AM05 predicts that diamond-cubic Ge [Fd-3m, cubic] has a V/N of 22.9 Å³ per atom. Measurements on it find a volume of 22.63 Å³/atom (298 K, diffraction).

DFT-PBE gives intermetallic Ni<sub>3</sub>Pd [Cmmm, orthorhombic] a V/N of 12.4 Å³ per atom.

rigid-ion Morse (force field) gives magnesium zinc oxide (Mg<sub>2</sub>ZnO<sub>3</sub>) [I4/mmm, tetragonal] (ε_[100] = +1.6%, uniaxial) a V/N of 9.4 Å³ per atom.

DFT-PBEsol gives ordered AlAs<sub>0.5</sub>Sb<sub>0.5</sub> [C222, orthorhombic] a V/N of 25.9 Å³ per atom.